Computed values

At the revPBE level, TaMo2ReS8 (P-6m2) (remark: doubtful: it includes the strain energy of another functional's geometry) shows an enthalpy of formation of -0.64 eV/atom.
At the GGA-PBEsol level, IrSb3 (Im-3, No. 204) shows an average volume per atom of 24.9 Å³/atom. Measurements on it find a volume of 24.73 Å³/atom (diffraction).
At the GGA-PBE level, BaPbHfZrO6 (Pmmm) (+3% biaxial strain in the (001) plane, other dimensions held) shows a calculated bandgap of 3.15 eV.
According to HSE, TiSiO4 (Cmmm, No. 65) has a calculated direct band gap of 2.492 eV.